Computed values

formula	space group	system	functional	volume in RPBE [Å³ per atom]	formation energy in RPBE [eV per atom]	largest moment on an atom in RPBE [μB]	measured
IrCoFe2ScY	Cm, #8	compare: mixture	RPBE	16.25	-0.407	2.45	-
cubic CoSe2	Pa-3	compare: elements	RPBE	17.24	-0.151	0.92	volume = 16.76 Å³/atom (diffraction), formation enthalpy = -105.5 kJ/mol (298.15 K, selected mean of calorimetric and electrochemical cell values)